Simulation summary

| Compound | Space group | System | experiment | Functional | Remark | Result |
|---|---|---|---|---|---|---|
| Re₃MoO₁₂ | No. 123 | - | - | DFT-PBEsol | doubtful | formation energy -1.7 eV/atom |
| cubic ZrN | - | - | shear modulus = 159 GPa (NaCl type), Young's modulus = 510 GPa (fcc), C11 = 471 GPa (rock salt), C12 = 88 GPa (295 K, neutron scattering), C44 = 138 GPa (295 K, neutron scattering), Poisson's ratio = 0.22 (sound velocity) | PET-OMat-S (machine-learned potential) | - | shear modulus (Hill average) 129.1 GPa; Young's modulus (Hill average) 328.1 GPa; elastic constant C11 485.1 GPa; elastic constant C12 115.6 GPa; elastic constant C44 101.2 GPa; Poisson's ratio (Hill average) 0.271 |
| Ge₂In₂O₅ | No. 164 | - | - | DFT-PBE | doubtful: it includes the strain energy of another functional's geometry | formation energy -1.0 eV/atom |
| CoNiSn | P3m1 | - | - | vdW-DF | doubtful: it includes the strain energy of another functional's geometry | formation energy 0.2 eV/atom |
| TiNb₃C₂N₂ | No. 156 | under biaxial strain of +1% in the (0001) plane, other dimensions fixed | - | PET-OMat-S (machine-learned potential) | - | energy relative to the unstrained cell 4.239 meV/atom; mean in-plane stress, positive in tension 5.966 GPa |
| ordered W₀.₂₅Mo₀.₇₅ | No. 123 | biaxially strained by +1.5% in the (001) plane | - | DFT-PBE | - | density of states within about 0.2 eV of the Fermi level 0.564 states/eV per atom; mean Fermi velocity 4.812 10⁵ m/s |
| TiTa₃O₈ | No. 10 | - | - | vdW-DF2 | - | net magnetic moment 0.1 μB/atom |
| Li₂LuInO₄ | No. 119 | - | - | SevenNet-l3i5 (machine-learned potential) | - | volume 12 Å³/atom |
| LiNiVF6 | P42nm | - | - | PBE+U | - | largest spin moment on one atom 1.890 μB |
| 2H-WSe₂ | No. 194 | biaxially strained by -0.5% in the (0001) plane | unstrained WSe2 (P63/mmc): refractive index = 4.5 | DFT (LDA) | - | lowest optical phonon at the zone centre (negative if imaginary) 24.89 cm⁻¹; mean electronic relative permittivity 12.88; long-wavelength refractive index (mean over directions) 3.589 |
| GaBNP | No. 156 | - | - | DFT-PBE | - | lowest optical phonon at the zone centre (negative if imaginary) 158.9 cm⁻¹ |
| Si₂GeO₆ | No. 5 | biaxially strained by +0.8% in the (010) plane | - | DFT-PBE | - | lattice constant a 8.876 Å; lattice constant b 4.987 Å; lattice constant c 5.617 Å; density 3.003 g/cm³; mean distance to the nearest neighbour 1.645 Å; shortest distance from O to its first shell of neighbours 1.628 Å |
| ordered Ta₀.₅Nb₀.₅C | No. 51 | - | - | DFT-PBEsol | - | elastic Debye temperature 557.8 K |
| ZnCdNF | No. 156 | pressure: 5 GPa | - | DFT-r2SCAN | - | density of states within about 0.2 eV of the Fermi level 0.090 states/eV per atom |
| ordered Mg₀.₂Cd₀.₈Te | No. 44 | biaxially strained by +3.6% in the (010) plane | - | MACE-MPA-0 (machine-learned potential) | - | energy relative to the unstrained cell 16.81 meV/atom; mean in-plane stress, positive in tension 2.053 GPa |
| Rb2Pd3Se4 | Fddd | -1.5% biaxial strain in the (001) plane | - | MACE-MPA-0+D3(BJ) (machine-learned potential) | - | volume 26 Å³/atom |
| SrPbPCl | - | freestanding sheet | - | DFT-PBEsol | - | lowest optical phonon at the zone centre (negative if imaginary) 66.60 cm⁻¹ |
| Ba₂ZrSnO₆ | No. 123 | biaxially strained by -0.5% in the (001) plane | - | DFT-PBEsol | without LO-TO splitting | highest zone-center phonon frequency 699 cm-1 |
| MoTa₂VO₈ | No. 8 | - | - | DFT-r2SCAN | - | largest spin moment on one atom 1.630 μB |
| Ga₃N₂As | No. 119 | under biaxial strain of -4.5% in the (100) plane, other dimensions fixed | - | DFT-PBE | - | density of states within about 0.2 eV of the Fermi level 0.081 states/eV per atom; energy relative to the unstrained cell 59.80 meV/atom; mean in-plane stress, positive in tension -14.95 GPa |
| ScAg2 | P6/mmm | at 3 GPa | - | DFT-PBEsol | - | computed band gap 0.0 eV |
| K₂LuAgI₆ | No. 225 | - | - | DFT-PBEsol | - | computed band gap 2.0 eV |
| Ca₂BiCl | No. 156 | at the lattice parameters of Ca₂SbCl | - | GW (G0W0@PBEsol) | - | computed band gap 1.4 eV |
| LaYAl₂O₆ | No. 155 | biaxially strained by -1.2% in the (0001) plane | - | PBE0@PBE | - | computed smallest direct gap 7.399 eV |